First-principles data

Sc2HfZrN2O4 [C2] by r²SCAN (remark: without LO-TO splitting) → highest zone-center phonon 839 cm-1
Nb3B4 [#71], [010], [001] shear strain component = +3% by PBEsol (remark: without LO-TO splitting) → highest zone-center phonon 760 cm-1
Ba2La4SO7 [R3m], +4.5% biaxial strain in the (0001) plane, other dimensions held by PET-OMAD-S+D3(BJ) (machine-learned potential) (remark: without LO-TO splitting) → highest zone-center phonon 462 cm-1
TaCo3Zn2 [#123] by HSEsol (remark: doubtful: the cell isn't fully relaxed; without LO-TO splitting) → highest zone-center phonon 285 cm-1
Cd3Zn2S4Te [R3m] by PET-OMat-S+D3(BJ) (machine-learned potential) (remark: without LO-TO splitting) → highest zone-center phonon 324 cm-1
Ga3Al2As4Sb [#160] by PET-OMAD-S (machine-learned potential) (remark: without LO-TO splitting) → highest zone-center phonon 359 cm-1
BiTeF [P63mc], -2% biaxial strain in the (0001) plane by PET-MAD-S 1.6 (machine-learned potential) (remark: without LO-TO splitting) → highest zone-center phonon 221 cm-1
NaLaSn2O6 [#146] by HSE12s (remark: doubtful; without LO-TO splitting) → highest zone-center phonon 803 cm-1
Mg2H2O3 [#164] by HSE06+D3 (remark: without LO-TO splitting) → highest zone-center phonon 3986 cm-1
Hf3Zn [#221] by HSE06 (remark: without LO-TO splitting) → highest zone-center phonon 144 cm-1
CsRbTe2 [Pmc21], -2% biaxial strain in the (001) plane by PBEsol (remark: without LO-TO splitting) → highest zone-center phonon 164 cm-1
TaVPd2Si4 [#123] by PBEsol (remark: without LO-TO splitting) → highest zone-center phonon 351 cm-1
IrNi5 [Cmmm], -2.25% biaxial strain in the (010) plane by r²SCAN (remark: without LO-TO splitting) → highest zone-center phonon 294 cm-1
MgPb3Se3Te [#160], with the lattice vectors of CdPb3Se3Te by MACE-MPA-0 (machine-learned potential) (remark: without LO-TO splitting) → highest zone-center phonon 232 cm-1
Pt6CdAg3 [#6], (010)-plane biaxial strain: +2.25% by PBEsol (remark: without LO-TO splitting) → highest zone-center phonon 196 cm-1
ordered ZnSe0.8Te0.2 [#119] by r²SCAN (remark: without LO-TO splitting) → highest zone-center phonon 234 cm-1
zinc-blende indium phosphide [#216], (110)-plane biaxial strain: +1% by CHGNet 0.3.0 (machine-learned potential) (remark: without LO-TO splitting) → highest zone-center phonon 203 cm-1 [expt.: unstrained InP (zinc blende, F-43m): highest zone-centre phonon = 302 cm⁻¹ (confocal micro-Raman)]
FeGaPb [#216] by HSEsol (remark: not the ground state; without LO-TO splitting) → highest zone-center phonon 195 cm-1
Be2Hg4Se5Te [P3m1] by PBEsol (remark: without LO-TO splitting) → highest zone-center phonon 515 cm-1
AgAl3 [#47], with the lattice vectors of NiAl3 by PET-OMAD-S (machine-learned potential) (remark: without LO-TO splitting) → highest zone-center phonon 414 cm-1
BaFeRhP2 [#119] by HSE06 (remark: without LO-TO splitting) → highest zone-center phonon 413 cm-1
InHgBi2As2 [#6] by PBEsol (remark: without LO-TO splitting) → highest zone-center phonon 151 cm-1
Mg2Zn2SeTe3 [#115], [100], [001] shear strain component = +2.25% by PBEsol (remark: without LO-TO splitting) → highest zone-center phonon 308 cm-1
GaAlBAs3 [#156] by SevenNet-0 (machine-learned potential) (remark: without LO-TO splitting) → highest zone-center phonon 534 cm-1
Hg2PtCu3 [#164] by r²SCAN (remark: without LO-TO splitting) → highest zone-center phonon 170 cm-1
CdZnS2 [I-42d] by PBEsol (remark: without LO-TO splitting) → highest zone-center phonon 318 cm-1
V4WRu [#65], (001)-plane biaxial strain: -1% by r²SCAN (remark: without LO-TO splitting) → highest zone-center phonon 348 cm-1
NbW [Fd-3m] by PBEsol (remark: without LO-TO splitting) → highest zone-center phonon 255 cm-1
pyrite-type silica, at a pressure of 3 GPa by non-SCC DFTB (tight binding) (remark: without LO-TO splitting) → highest zone-center phonon 902 cm-1 [expt.: SiO2 (rutile (stishovite), P42/mnm) at ambient pressure: highest zone-centre phonon = 967 cm⁻¹ (Raman scattering)]
Se2Cl [#12] by r2SCAN+D3(BJ) (remark: without LO-TO splitting) → highest zone-center phonon 273 cm-1
Ba2CaPbS4 [#10] by optPBE-vdW (remark: without LO-TO splitting) → highest zone-center phonon 241 cm-1
ZnIn2Se4 [P-42m] by HISS (remark: without LO-TO splitting) → highest zone-center phonon 223 cm-1